[PBE+U] NbTa2VS8 (#47): net moment = 0.16 μB/atom
[DFT (PBEsol)] TaSi2 (#191): volume = 14.4 Å³/atom; vs observed: TaSi2 (P6422): volume 14.47 Å³/atom (diffraction)
[MACE-MPA-0 (machine-learned potential)] SnCdCu2O4 (#164), (11-20) plane strained biaxially by +1.6%, remaining dimensions unchanged: energy relative to the unstrained cell = 5.972 meV/atom, mean in-plane stress, positive in tension = 3.799 GPa
[HSE06@PBE] Sn3Ge3N8 (C2), +0.5% uniaxial strain along [100]: calculated band gap = 1.80 eV
[DFT (PBEsol)] Sc2GaAlO6 (P-6m2), -2.4% biaxial strain in the (0001) plane: hole mass (harmonic mean over directions) = 1.245 m_e, energy relative to the unstrained cell = 14.48 meV/atom, mean in-plane stress, positive in tension = -9.200 GPa
[DFT (PBE)] CaPbPt3O8 (R3m): calculated band gap = 0.43 eV
[vdW-DF-cx] NiMnS2 (#166): density of states within about 0.4 eV of the Fermi level = 0.597 states/eV per atom, spin polarisation near the Fermi level = 0.67 %, largest spin moment on one atom = 3.440 μB
[rev-vdW-DF2] marcasite-type RuSb2 (Pnnm), -2% biaxial strain in the (001) plane: lowest optical phonon at the zone centre (negative if imaginary) = 89.84 cm⁻¹
[DFT (PBEsol)] ZrNb2N3 (Immm), -1% biaxial strain in the (001) plane: density of states within about 0.2 eV of the Fermi level = 0.362 states/eV per atom, energy relative to the unstrained cell = 4.012 meV/atom, mean in-plane stress, positive in tension = -5.715 GPa
[mBJ] ZrAl2PbO6 (#121) (remark: doubtful): hole mass (harmonic mean over directions) = 0.876 m_e
[GFN1-xTB (tight binding)] CoNiSi4 (R-3m), -1.5% uniaxial strain along [0001]: volume = 14.1 Å³/atom
[r2SCAN meta-GGA] In4Al2P3Sb3 (P3m1), +0.75% uniaxial strain along [0001]: volume = 28.6 Å³/atom